{"formula": "rhombohedral BiAlCa2O6", "sg": "R3, no. 146", "xc": "GGA-PBEsol", "lowest zone-center optical phonon frequency (negative if imaginary) [1/cm]": 176.4, "ε∞ (isotropic average)": 4.422, "n_avg (long-wavelength limit, mean over directions)": 2.103, "signed birefringence (nε − nω)": -0.187}
{"formula": "orthorhombic TaSi2 (tantalum disilicide)", "sg": "Cmcm, no. 63", "case": "lattice parameters set to ZrSi2 values", "xc": "GGA-PBEsol", "average DOS within approximately ±0.2 eV of the Fermi level [states/eV per atom]": 0.463}
{"formula": "tetragonal ordered Mg0.5Cd0.5Se", "sg": "P-4m2, no. 115", "xc": "WC", "remark": "doubtful: it includes the strain energy of another functional's geometry", "alloy formation enthalpy from the F-43m parent compounds MgSe and CdSe [meV atom⁻¹]": 2.121}
{"formula": "NbZn6Sn", "sg": "P4/mmm", "xc": "MACE-MPA-0 (machine-learned potential)", "elastic stiffness constant C11 [GPa]": 133.4, "elastic stiffness constant C12 [GPa]": 79.50, "elastic stiffness constant C13 [GPa]": 58.06, "elastic stiffness constant C33 [GPa]": 114.7, "elastic stiffness constant C44 [GPa]": -11.37}
{"formula": "hexagonal NiB (nickel monoboride)", "sg": "P63/mmc, no. 194", "xc": "PET-OMat-S (machine-learned potential)", "volume [Å³/atom]": 8.5, "expt.": "NiB (Cmcm): volume = 8.02 Å³/atom (diffraction)"}
{"formula": "stannite InZn2CuS4", "sg": "I-42m, no. 121", "xc": "PBEsol+D3(BJ)", "remark": "without LO-TO splitting", "top zone-centre optical mode [1/cm]": 358}
{"formula": "AsCl2Br", "sg": "P1", "case": "at 2 GPa", "xc": "HSE06+D3", "calculated band gap [eV]": 3.11}
{"formula": "Ta2VC2Si", "sg": "I4mm", "xc": "HSE", "volume [Å³/atom]": 12.8}
{"formula": "monoclinic Pb4Se2STe", "sg": "Cm, no. 8", "case": "under uniaxial strain of +2% in the [001] direction", "xc": "GGA-PBEsol", "remark": "without LO-TO splitting", "top zone-centre optical mode [1/cm]": 172}
{"formula": "rhombohedral TaLaCa2O6", "sg": "R-3, no. 148", "xc": "GGA-PBEsol", "elastic stiffness constant C13 [GPa]": 74.48, "elastic stiffness constant C33 [GPa]": 193.1, "elastic stiffness constant C44 [GPa]": 58.61, "Hill-averaged Poisson ratio": 0.295, "polycrystalline longitudinal sound velocity [km/s]": 6.120, "polycrystalline shear wave velocity [km/s]": 3.300}
{"formula": "alpha-magnesium sulfate", "case": "at p = 5 GPa", "xc": "r²SCAN", "G_Hill [GPa]": 67.78, "E_VRH [GPa]": 167.2, "Hill-averaged Poisson ratio": 0.233, "polycrystalline longitudinal sound velocity [km/s]": 7.756, "polycrystalline shear wave velocity [km/s]": 4.574}
{"formula": "trigonal Pt2NbS2Se4", "sg": "P3m1, no. 156", "xc": "rVV10", "elastic stiffness constant C33 [GPa]": 37.62, "elastic stiffness constant C44 [GPa]": 17.38, "Hill-averaged Poisson ratio": 0.264}
{"formula": "tetragonal In4AgCu", "sg": "P4/mmm, no. 123", "xc": "SevenNet-l3i5 (machine-learned potential)", "bulk modulus [GPa]": 49}
{"formula": "TiCuZnIn", "sg": "Pmmm", "xc": "GGA-PBEsol", "volume [Å³/atom]": 15.6}
{"formula": "monoclinic Cu2CoSc3", "sg": "P2/m, no. 10", "xc": "SevenNet-l3i5 (machine-learned potential)", "volume [Å³/atom]": 16.6}
{"formula": "Lu2Pt2Al", "sg": "Immm", "xc": "SevenNet-l3i5 (machine-learned potential)", "formation energy from the elements [eV/atom]": -1.19}
{"formula": "tetragonal RhZr2Mg", "sg": "P4mm, no. 99", "case": "under uniaxial strain of +1% in the [110] direction", "xc": "optB88-vdW", "average DOS within approximately ±0.2 eV of the Fermi level [states/eV per atom]": 0.514, "average band velocity magnitude at EF [10⁵ m/s]": 3.966, "strain energy per atom [meV atom⁻¹]": 0.704, "uniaxial tensile stress (negative in compression) [GPa]": 1.169}
{"formula": "tetragonal ZnIn2Zr3", "sg": "P4/mmm, no. 123", "xc": "HSEsol", "calculated band gap [eV]": 0.00}
{"formula": "SrAg2S2", "sg": "I4/mmm", "xc": "HSE", "calculated lowest direct bandgap [eV]": 1.710}
{"formula": "hexagonal Al3Ga2PdMg3", "sg": "P-62m, no. 189", "xc": "r²SCAN", "formation energy from the elements [eV/atom]": -0.33}
{"formula": "Zn2GaAl2", "sg": "P-3m1", "xc": "r²SCAN", "average DOS within approximately ±0.2 eV of the Fermi level [states/eV per atom]": 0.357, "direction-averaged Drude plasma frequency [eV]": 9.406, "basal-plane Drude plasma energy ħω_p [eV]": 8.613, "intraband plasma energy for polarisation parallel to the c axis [eV]": 10.82, "direction-averaged resistivity scaling figure of merit (ρ0λ) [10⁻¹⁶ Ω m²]": 7.533, "bulk resistivity × MFP, basal plane [10⁻¹⁶ Ω m²]": 8.629}
{"formula": "monoclinic In6Hg3Hf2La", "sg": "C2/m, no. 12", "xc": "GGA-PBEsol", "bulk modulus [GPa]": 79}
{"formula": "rhombohedral La2MgSiO6", "sg": "R-3, no. 148", "xc": "r²SCAN+D3(BJ)", "εs": 23.7}
{"formula": "rhombohedral Zr2CO", "sg": "R-3m, no. 166", "case": "at p = 6 GPa", "xc": "r²SCAN", "cell length a [Å]": 3.254, "lattice parameter c [Å]": 16.12, "mass density [g/cm^3]": 7.090, "mean NN distance [Å]": 2.282, "smallest first-neighbour distance of zirconium [Å]": 2.252, "maximum distance from Zr to its first-shell neighbors [Å]": 2.370}
{"formula": "tetragonal ZrHf3Ge4Sb4", "sg": "I4mm, no. 107", "xc": "HSE", "average DOS within approximately ±0.4 eV of the Fermi level [states/eV per atom]": 0.276}
{"formula": "rhombohedral BiK2LiCl6", "sg": "R3, no. 146", "xc": "HLE16", "ε∞ (isotropic average)": 2.620, "n_avg (long-wavelength limit, mean over directions)": 1.619, "signed birefringence (nε − nω)": -0.012}
{"formula": "rhombohedral TlGdS2", "sg": "R-3m, no. 166", "xc": "HSE", "net magnetic moment μ [μB per atom]": 1.75}
{"formula": "CaAl2Ge2O8", "sg": "P-3", "xc": "r²SCAN", "electron effective mass [m₀]": 0.44}
{"formula": "tetragonal BiSrNa2F", "sg": "P4/mmm, no. 123", "xc": "LDA", "remark": "without LO-TO splitting", "top zone-centre optical mode [1/cm]": 247}
{"formula": "rhombohedral ZnZr2C", "sg": "R-3m, no. 166", "xc": "vdW-DF3-opt1", "volume [Å³/atom]": 16.3}
{"formula": "monoclinic PbSnGe4S2Te4", "sg": "Cm, no. 8", "xc": "MACE-MPA-0 (machine-learned potential)", "bulk modulus [GPa]": 32}
{"formula": "MgScCuZn", "sg": "F-43m", "xc": "LDA", "average DOS within approximately ±0.2 eV of the Fermi level [states/eV per atom]": 0.518, "average band velocity magnitude at EF [10⁵ m/s]": 5.239}